First-principles data

According to PET-OMat-S (machine-learned potential), MgHgSe2 in P3m1 has a formation energy of -0.7 eV/atom.
At the DFT (PBE) level, LiTaO₃ in Cmcm (remark: doubtful: it includes the strain energy of another functional's geometry) shows a formation energy of -2.6 eV/atom. Experimentally, LiTaO3 (rhombohedral, R3c) has a formation enthalpy of -1416 kJ/mol, or -2.935 eV/atom (powder, 298 K, oxide melt solution calorimetry with thermochemical cycle).
According to r2SCAN meta-GGA, W3ReS5Se3 in P3m1 (remark: doubtful: it includes the strain energy of another functional's geometry) has a formation energy of -0.6 eV/atom.
At the MACE-MPA-0 (machine-learned potential) level, NaCu4Bi2 in R-3m (remark: doubtful: it relaxed to a cell whose proportions differ from the given one's by over 8%) shows a formation energy of 0.0 eV/atom.
At the PET-OMat-S (machine-learned potential) level, Mn5Pt3Ni2 in P4/mmm shows a formation energy of -0.2 eV/atom.
According to r2SCAN meta-GGA, LaAlO₃ in I4/mcm (remark: doubtful: it includes the strain energy of another functional's geometry) has a formation energy of -3.7 eV/atom. Experiment gives LaAlO3 (perovskite, R-3c) a formation enthalpy of -1801.6 kJ/mol (298 K).
According to SevenNet-0 (machine-learned potential), PdGe in P213 has a formation energy of -0.4 eV/atom.
At the DFT (PBEsol) level, Mg₃SbH₃ in Pm3̄m shows a formation energy of 0.2 eV/atom.
At the DFT (PBEsol) level, HfSnO₄ in P2₁/m shows a formation energy of -2.6 eV/atom.
According to RPBE, BaSrHf₂S₆ in P6̄m2 (remark: doubtful: it includes the strain energy of another functional's geometry) has a formation energy of -1.8 eV/atom.
At the DFT (PBEsol) level, YSc₃Al₃N₇ in R3m shows a formation energy of -1.6 eV/atom.
According to PBE+D3(BJ), P₂Se₃ in R3̄m has a formation energy of 0.0 eV/atom.
According to r2SCAN+rVV10, TiSnPtSe₆ in Cm (remark: doubtful: it includes the strain energy of another functional's geometry) has a formation energy of -0.7 eV/atom.
At the PET-OMat-S (machine-learned potential) level, RuFe in Pm3̄m shows a formation energy of 0.2 eV/atom.
At the PET-MAD-S 1.6 (machine-learned potential) level, Ti2P4S in P-6m2 shows a formation energy of -0.2 eV/atom.
According to PET-OMat-S (machine-learned potential), Ru₇Cu in P4/mmm has a formation energy of 0.5 eV/atom.
According to SevenNet-0 (machine-learned potential), Li₂TaSbO₆ in R3̄ has a formation energy of -2.2 eV/atom.
According to DFT-LDA, Fe₂CoNi in R3̄m (remark: doubtful: it includes the strain energy of another functional's geometry) has a formation energy of 0.1 eV/atom.
According to DFT (PBE), Zn₅SSe₃Te in Imm2 has a formation energy of -0.7 eV/atom.
At the PET-OMat-S (machine-learned potential) level, Cs₄HfZrI₁₂ in R3̄m shows a formation energy of -1.4 eV/atom.
At the r2SCAN meta-GGA level, KIF4 in I4/mcm shows a formation energy of -2.1 eV/atom.
At the PBE+U level, Rb2Cr2Al2O7 in P-3m1 shows a formation energy of -2.4 eV/atom.
According to r2SCAN meta-GGA, In2AlAs3 in C222 (remark: doubtful: it includes the strain energy of another functional's geometry) has a formation energy of -0.5 eV/atom.
At the r2SCAN meta-GGA level, Pb2TiVS6 in Pmm2 (remark: doubtful: it includes the strain energy of another functional's geometry) shows a formation energy of -0.9 eV/atom.